Calculated properties

NbVPt2 in P4/mmm by PET-OMat-S (machine-learned potential) => formation enthalpy -0.6 eV atom⁻¹
Cd2HgSSe2 in No. 156 by LAK (remark: doubtful: it includes the strain energy of another functional's geometry) => formation enthalpy -0.6 eV atom⁻¹
chalcopyrite CuTlSe2 by r2SCAN meta-GGA => formation enthalpy -0.3 eV atom⁻¹; vs experiment: formation enthalpy -97.2 kJ/mol (298 K, EMF)
BaNi3Ga2 in P6/mmm by r2SCAN meta-GGA => formation enthalpy -0.3 eV atom⁻¹
CsYSeTe in No. 160 by r2SCAN meta-GGA => formation enthalpy -1.8 eV atom⁻¹
potassium gold chloride K4AuCl3 in No. 221 by DFT (PBEsol) => formation enthalpy -1.5 eV atom⁻¹
strontium calcium tin oxide SrCaSn2O6 in No. 26 by r²SCAN+rVV10 (remark: doubtful: it includes the strain energy of another functional's geometry) => formation enthalpy -2.6 eV atom⁻¹
calcium cadmium oxide Ca2CdO3 in No. 164 by RPA@r²SCAN => formation enthalpy -2.6 eV atom⁻¹
calcium gold silicide CaAuSi in No. 187 by optPBE-vdW => formation enthalpy -0.7 eV atom⁻¹
Zn2SnGeAs4 in No. 82 by optB86b-vdW (remark: doubtful: it includes the strain energy of another functional's geometry) => formation enthalpy -0.1 eV atom⁻¹
NbW in Cmmm by r²SCAN+D3(BJ) => formation enthalpy 0.0 eV atom⁻¹
ScCuAg intermetallic in No. 107 by HSE06 hybrid DFT => formation enthalpy -0.3 eV atom⁻¹
titanium copper antimonide TiCu5Sb in No. 123 by r2SCAN meta-GGA => formation enthalpy 0.1 eV atom⁻¹
MnCuFe2Pt2Ni6 in No. 107 by AM05 (remark: doubtful: it includes the strain energy of another functional's geometry) => formation enthalpy 0.0 eV atom⁻¹
tantalum germanide Ta2Ge3 in No. 139 by r2SCAN meta-GGA => formation enthalpy 0.0 eV atom⁻¹
CsYSe2 in P-3m1 by r2SCAN meta-GGA => formation enthalpy -2.0 eV atom⁻¹
PdAuNi2Sn8 in I4/mmm by AM05 => formation enthalpy -0.3 eV atom⁻¹
NaCl-type gallium mononitride by r²SCAN+D3(BJ) (remark: doubtful: it includes the strain energy of another functional's geometry) => formation enthalpy -0.3 eV atom⁻¹; vs experiment: GaN (P63mc): formation enthalpy -130 kJ/mol (a quantity whose measured values have been debated)
K3Ag3Bi2 intermetallic in No. 166 by DFT (PBEsol) => formation enthalpy -0.2 eV atom⁻¹
Hf3Ir6Zn2Ga intermetallic in No. 71 by MACE-MPA-0 (machine-learned potential) => formation enthalpy -0.8 eV atom⁻¹
sodium cadmium fluoride Na3CdF6 in No. 146 by SevenNet-l3i5 (machine-learned potential) => formation enthalpy -2.3 eV atom⁻¹
strontium copper ruthenium germanide SrCuRuGe2 in No. 119 by AM05 => formation enthalpy -0.3 eV atom⁻¹
BiIn3S2Te4 in No. 160 by r²SCAN+D3(BJ) => formation enthalpy -0.4 eV atom⁻¹
LiSbTe2 in No. 99 by HSE06 hybrid DFT => formation enthalpy -0.5 eV atom⁻¹